Fe2Co2Ni (R3m); MACE-MPA-0 (machine-learned potential); incompressibility: 158 GPa
CrHfN2 (P4/mmm); DFT-PBE; incompressibility: 239 GPa
AgNi2Te4 (Fd-3m); PET-OMat-S (machine-learned potential); incompressibility: 61 GPa
MgCdZnTe3 (P3m1); PET-OMAD-S+D3(BJ) (machine-learned potential); incompressibility: 45 GPa
t-Se; DFT-PBEsol (remark: doubtful: it relaxed to a cell whose proportions differ from the given one's by over 8%); incompressibility: 29 GPa [expt.: bulk modulus = 8.3 GPa (298 K)]
ordered Ga0.4Al0.6P0.4As0.6 (R3m); MACE-MPA-0+D3(BJ) (machine-learned potential); incompressibility: 87 GPa
B2NAs (P3m1), on the lattice of B2NP; DFT-PBEsol; incompressibility: 272 GPa
CoIr7Zr4 (C2/m); PET-OMat-S (machine-learned potential); incompressibility: 231 GPa
ordered InP0.5As0.5 (R3m); GFN1-xTB (tight binding); incompressibility: 60 GPa
Co3RuSi8 (C2/m); MACE-MPA-0 (machine-learned potential); incompressibility: 175 GPa
Co3PtGeS2 (R-3m); MACE-MPA-0 (machine-learned potential); incompressibility: 112 GPa
In2Sb2AlP5 (Cm); PET-OMat-S (machine-learned potential) (remark: doubtful); incompressibility: 43 GPa
Mn (Fm-3m); DFT-PBEsol; incompressibility: 311 GPa [expt.: Mn (I-43m): bulk modulus = 131 GPa (powder, X-ray diffraction in a diamond anvil cell to 42 GPa)]
Ti3NbC4 (R-3m); MACE-MPA-0 (machine-learned potential); incompressibility: 281 GPa
K2BaS2 (P-3m1); DFT-r2SCAN; incompressibility: 29 GPa
Sn2CSi5 (Cm); MACE-MPA-0 (machine-learned potential); incompressibility: 66 GPa
AlGaInN3 (P3m1); DFT-PBE; incompressibility: 201 GPa
SnLa3 (Pm-3m); DFT-PBEsol; incompressibility: 49 GPa
Ti2LaKO6 (Fm-3m); DFT-r2SCAN; incompressibility: 197 GPa
AlSb (Pa-3); r²SCAN+D3(BJ); incompressibility: 57 GPa [expt.: AlSb (zincblende, F-43m): bulk modulus = 58 GPa]
Na2KAsO4 (I-42m), on the lattice of KAg2AsO4; DFT-PBEsol; incompressibility: 41 GPa
face-centered cubic Pt; MEAM (force field); incompressibility: 289 GPa [expt.: bulk modulus = 278 GPa]
InPtLi2 (F-43m); DFT-r2SCAN; incompressibility: 80 GPa
alpha-Fe; rSCAN; incompressibility: 187 GPa [expt.: bulk modulus = 170 GPa (isothermal)]
ordered CdS0.25Se0.25Te0.5 (Pm); PET-OMat-S+D3(BJ) (machine-learned potential); incompressibility: 46 GPa
RuGa2 (Fddd), on the lattice of RuAl2; DFT-PBEsol; incompressibility: 191 GPa
Co5AgNi4 (P3m1); PET-OMat-S (machine-learned potential); incompressibility: 179 GPa
4H-SnSe2; DFT (LDA); incompressibility: 38 GPa
Al3Cu2Ni (P4/mmm); PET-OMat-S (machine-learned potential); incompressibility: 132 GPa
FeSc3BC3 (Cm); SevenNet-0 (machine-learned potential); incompressibility: 154 GPa
Al11RhTa4 (C222); MACE-MPA-0 (machine-learned potential); incompressibility: 171 GPa
ScSb (Fm-3m), on the lattice of ScSe; DFT (LDA); incompressibility: 173 GPa